First-principles data

[r²SCAN] LiGe2P3 (Imm2, #44): bulk modulus = 60 GPa
[r2SCAN+D3(BJ)] ScCuP2Se6 (P-31c, #163): average volume per atom = 23 A^3/atom
[HISS+SOC] Hf6AlGa2N3 (C2/m): calculated electronic band gap = 0.0 eV
[PET-OMat-S (machine-learned potential)] A15 V3Si: shear modulus (VRH average) = 70.57 GPa, Hill Young's modulus EH = 186.4 GPa, elastic stiffness coefficient c11 = 241.9 GPa, elastic stiffness coefficient c12 = 139.1 GPa, elastic stiffness coefficient c44 = 87.24 GPa, Poisson's ratio from the Hill-averaged bulk and shear moduli = 0.321 [experimental value: Young's modulus 213 GPa (ultrasonic), C11 233.6 GPa (A15, single crystal, 77 K), C12 151 GPa (single crystal, 77 K, ultrasonic), C44 76.6 GPa (4.2 K), Poisson's ratio 0.298]
[PBEsol] SnNi5 (P-62m, #189): transverse sound velocity vt of the polycrystalline aggregate = 2.699 km/s, Debye characteristic temperature from elastic data = 397.2 K
[MACE-MPA-0 (machine-learned potential)] CrRh4 (I4/m, #87): shear modulus (VRH average) = 140.3 GPa, Hill Young's modulus EH = 356.5 GPa, elastic stiffness coefficient c11 = 418.7 GPa, elastic stiffness coefficient c12 = 161.4 GPa, elastic stiffness coefficient c13 = 192.1 GPa, elastic stiffness coefficient c33 = 399.3 GPa
[r²SCAN] SrEuPd2As2 (Imm2, #44): calculated electronic band gap = 0.0 eV
[OFR2] TaNbNi3 (P4mm, #99): near-Fermi-level density of states (DOS, window half-width ≈ 0.2 eV) = 0.559 states/eV per atom
[PBEsol] ordered Sc0.5Ga0.5Y3N4 (P3m1, #156): threshold energy for strong absorption (10 per micrometer) = 2.265 eV, optical reflectivity at a wavelength of 589 nm = 26.16 %, index of refraction at 589 nm = 3.041, optical constant k at λ = 589 nm = 0.381, index of refraction at 193 nm = 2.306, optical constant k at λ = 193 nm = 1.446
[PET-OMat-S (machine-learned potential)] Nb3Ru4Cu (I4/mmm, #139) (remark: without LO-TO splitting): highest optical phonon frequency at Γ = 249 1/cm
[PBEsol] Ca2MgRhO6 (R-3, #148), -1.2% biaxial strain in the (0001) plane (remark: not the ground state; doubtful): average volume per atom = 11 A^3/atom
[PBEsol] Cs2LiMnH6 (P-3m1, #164) (remark: without LO-TO splitting): highest optical phonon frequency at Γ = 1592 1/cm
[r²SCAN] V4O5 (I4/m, #87): formation enthalpy = -2.4 eV per atom
[BLYP] Zr2S3 (C2/m, #12), -0.75% uniaxial strain along [100]: near-Fermi-level density of states (DOS, window half-width ≈ 0.2 eV) = 0.491 states/eV per atom
[r2SCAN-L] NaCrS2 (P-3m1, #164), on the lattice of NaRhS2: largest on-site spin moment = 2.954 Bohr magnetons [experimental value: unstrained NaCrS2 (R-3m): ordered moment 2.48 μB (for Cr, powder neutron diffraction)]
[BEEF-vdW] Sc2GeO4 (Fd-3m, #227), at 4 GPa: calculated electronic band gap = 2.1 eV